Simulation summary

## V₂NbTa₂C₅ [R3m]
DFT-r2SCAN results
lattice constant a: 3.086 Å
lattice constant c: 37.47 Å

## barium tellurate [P2₁/c], (001) slab, thickness t = 20.3 Å
DFT-PBEsol results
surface energy: 0.47 J/m2

## lead monoxide [P2₁2₁2₁], (100) slab, thickness t = 7.9 Å
DFT-r2SCAN results
surface energy: 0.33 J/m2

## RuNi₂Cu₂ [R-3m]
DFT-r2SCAN results
density of states within about 0.2 eV of the Fermi level: 0.791 states/eV per atom

## ordered WGe₀.₅Si₁.₅ [Immm], (010) slab, thickness t = 4.0 Å
DFT-r2SCAN results
surface energy: 2.26 J/m2

## high-pressure delta-vanadium(V) oxide, nitrogen-for-oxygen substitution (N_O) (site 1 of 3), 5% N substitution
DFT-HSE06 results
calculated widest gap near the Fermi level: 1.965 eV
calculated gap between filled and empty levels: 1.965 eV
net spin moment of the cell: 1 μB
largest spin moment on one atom: 0.869 μB
observed: undoped V2O5 (Pmmn): band gap 2.2 eV (indirect)

## TbRh₂Ge₂ [I4/mmm]
DFT-HSE06 results
remark: doubtful: the run may have ended in a false, metastable or unconverged electronic or spin state
density of states within about 0.2 eV of the Fermi level: 1.003 states/eV per atom
spin polarisation near the Fermi level: -69.53 %
largest spin moment on one atom: 5.922 μB
observed: ordered moment 9.4 μB (for Tb)

## BaAlBO3F2 [P63/m], neutral Al vacancy, 48-atom cell
DFT-PBEsol results
calculated widest gap near the Fermi level: 5.639 eV
calculated gap between filled and empty levels: 0.173 eV
observed: undoped BaAlBO3F2 (P-62c): optical gap 7.52 eV (UV absorption edge)